DFT results

Calculations on ordered W0.75Mo0.25O3 in P4 with PET-MAD-S 1.6 (machine-learned potential) yield a volume of 14 Å³ per atom.

Calculations on MoAl3 in P4/mmm with r2SCAN yield a volume of 16 Å³ per atom. As measured, MoAl3 (Cm) has a volume of 15.11 Å³/atom (diffraction).

With MEAM (force field), we obtain for L10 CuNi (+0.5% [110] uniaxial strain) a volume of 11 Å³ per atom.

Calculations on ordered Cd0.75Zn0.25Te in P3m1 with PET-OMAD-S (machine-learned potential) yield a volume of 33 Å³ per atom.

With PBEsol, we obtain for L10 AgAu (+2% [100] uniaxial strain) a volume of 17 Å³ per atom.

With PET-MAD-S 1.6 (machine-learned potential), we obtain for Ruddlesden-Popper strontium orthostannate in I4/mmm (biaxially strained by +1.5% in the (001) plane) a volume of 15 Å³ per atom.

Calculations on O6PbSrTi2 in P4/mmm (biaxially strained by +0.75% in the (001) plane) with PBEsol yield a volume of 12 Å³ per atom.

With GFN1-xTB (tight binding), we obtain for ordered Ge0.25Si0.75 in R3m a volume of 23 Å³ per atom.

With PBEsol, we obtain for O4PbRu in P-42_1m (biaxially strained by -2% in the (100) plane) a volume of 12 Å³ per atom.

Calculations on Ag3SBr in R3 with r2SCAN yield a volume of 22 Å³ per atom.

With PET-MAD-S 1.6 (machine-learned potential), we obtain for Ba2Bi in I4/mmm a volume of 45 Å³ per atom.

Calculations on ordered PbS0.75Se0.25 in R-3m (biaxially strained by -1% in the (0001) plane) with optB88-vdW yield a volume of 28 Å³ per atom.

Calculations on CoNb3S6 in P6_322 (biaxially strained by -1.5% in the (0001) plane) with SevenNet-0 (machine-learned potential) yield a volume of 17 Å³ per atom.

Calculations on O6PbRuSr2 in P4/mmm with LDA (remark: doubtful: the run may have ended in a false, metastable or unconverged electronic or spin state) yield a volume of 13 Å³ per atom.

With PBE+U, we obtain for Sr3Cr2Ge4O14 in P1 a volume of 14 Å³ per atom.

Calculations on F4ScTl in P4/mmm (+2% [001] uniaxial strain) with PBE yield a volume of 19 Å³ per atom.

With MACE-MPA-0 (machine-learned potential), we obtain for Ag4CuNiSn2 in Pmm2 a volume of 17 Å³ per atom.

With PBEsol, we obtain for ordered In0.5Al0.5N in P3m1 (+3% [0001] uniaxial strain) a volume of 13 Å³ per atom.

With r²SCAN+rVV10, we obtain for Zr8C3N5 in C2/m (C2/m order with 29% unlike pairs) a volume of 12 Å³ per atom.

Calculations on Al2B2S7Sr in R32 with r2SCAN yield a volume of 27 Å³ per atom.

Calculations on ordered Sn1.5Ge0.5SiN4 in Pm with PBE yield a volume of 14 Å³ per atom.

With MACE-MPA-0 (machine-learned potential), we obtain for ordered Al0.5In0.5GaO3 in P-3m1 (biaxially strained by -0.75% in the (10-10) plane) a volume of 11 Å³ per atom.

With PBEsol, we obtain for GeMg2O6Ti in R3 (biaxially strained by +2.4% in the (0001) plane) a volume of 10 Å³ per atom.

With vdW-DF-cx, we obtain for ordered W0.5Mo0.5NI in P-6m2 a volume of 16 Å³ per atom.

With PET-OMat-S (machine-learned potential), we obtain for CNbZr in P2/m a volume of 16 Å³ per atom.

With PET-OMat-S (machine-learned potential), we obtain for ZnS (zinc sulfide) in P3m1 a volume of 20 Å³ per atom. As measured, ZnS (P63mc) has a volume of 19.81 Å³/atom (diffraction).

Calculations on half-Heusler ScPtSb in F-43m with AM05 yield a volume of 21 Å³ per atom.

Calculations on C3GeSi4 in P3m1 with rev-vdW-DF2 yield a volume of 13 Å³ per atom.

Calculations on Pb3Se3SnTe in P4mm with LDA (remark: doubtful) yield a volume of 29 Å³ per atom.

Calculations on beta-cadmium indium selenide in I-4 with PBEsol yield a volume of 28 Å³ per atom.

With r²SCAN+SOC, we obtain for wurtzite magnesium telluride in P6_3mc a volume of 34 Å³ per atom. When it is measured, the volume is 33.00 Å³/atom (diffraction).

Calculations on SnO in Cmc21 with LDA (remark: doubtful: it relaxed to a cell whose proportions differ from the given one's by over 8%) yield a volume of 16 Å³ per atom. When it is measured, the volume is 19.88 Å³/atom (diffraction).